- LiScNi2O4 (space group P4/nmm): PBE+U cell volume per atom 10.8 A^3/atom
- orthorhombic MoGeSi (space group Pmc2$_{1}$): PET-OMAD-S (machine-learned potential) lowest optical-branch frequency at the BZ center (negative for an imaginary mode) 124.4 1/cm
- orthorhombic YBa$_{2}$Cu$_{3}$O$_{7}$, uniaxially strained by +3% along [100], zero transverse strain: PBEsol (remark: doubtful) density of states within about 0.4 eV of the Fermi energy 0.420 states/eV per atom, strain-induced change in total energy 6.927 meV per atom
- TiSTe, freestanding sheet: r2SCAN ⟨d$_{NN}$⟩ 2.536 angstrom, z$_{max}$ − z$_{min}$ of the atomic positions 3.064 angstrom, a 3.611 angstrom, mean distance between the titanium site and the 3 closest atoms 2.404 angstrom
- tetragonal ZrWO$_{5}$ (space group I4mm), at 7.5 gigapascals: LDA change in cell volume -5.668 %
- monoclinic YScIn$_{2}$N$_{4}$ (space group Pm): PBEsol E$_{f}$ -0.89 eV atom⁻¹
- WMoO$_{6}$, freestanding sheet: PBEsol theoretical minimum direct band gap 2.017 eV
- Al3InAs4 (space group P-43m): PBE (remark: doubtful) ε$_{∞}$ (isotropic average) 10.73, static refractive index n(0) averaged over directions 3.276
- orthorhombic SnMoS$_{4}$ (space group Imma): PBEsol E$_{f}$ -0.47 eV atom⁻¹
- cubic perovskite caesium cadmium fluoride (space group Pm$\bar{3}$m): PBE (remark: doubtful) directionally averaged hole effective mass (harmonic mean) 1.124 m_e
- hexagonal W$_{2}$Se$_{3}$Te (space group P$\bar{6}$m2), P3m1-ordered, unlike-pair fraction 15%: vdW-DF-C09 m$_{e}$* 0.52 m_e
- hexagonal mercuric sulfide (HgS) (space group P6$_{3}$mc), initial space group P63mc, form 1: MACE-MPA-0 (machine-learned potential) E$_{f}$ -0.14 eV atom⁻¹; vs experimental value: HgS (α (cinnabar), P3121): formation enthalpy = -58.2 kJ/mol, or -0.302 eV/atom (298 K)
- tetragonal CuSnO$_{2}$ (space group P4mm): r2SCAN density of states within about 0.2 eV of the Fermi energy 0.349 states/eV per atom, average Fermi velocity 3.901 10⁵ m/s
- novgorodovaite (CaCH$_{2}$O$_{3}$Cl), (001)-plane biaxial strain: +2%: HSE06@PBE theoretical minimum direct band gap 5.487 eV
- C36 TiCo$_{2}$ (space group P6$_{3}$/mmc), -1% [0001] uniaxial strain: SevenNet-l3i5 (machine-learned potential) cell volume per atom 12.2 A^3/atom; vs experimental value: unstrained TiCo2 (Fd-3m): volume = 12.55 Å³/atom (diffraction)
- enargite Cu$_{3}$AsS$_{4}$, (001)-plane biaxial strain: -0.8%: PBEsol0 theoretical minimum direct band gap 1.760 eV; vs experimental value: unstrained Cu3AsS4 (Pmn21): smallest direct gap = 1.44 eV (optical and photocurrent spectra)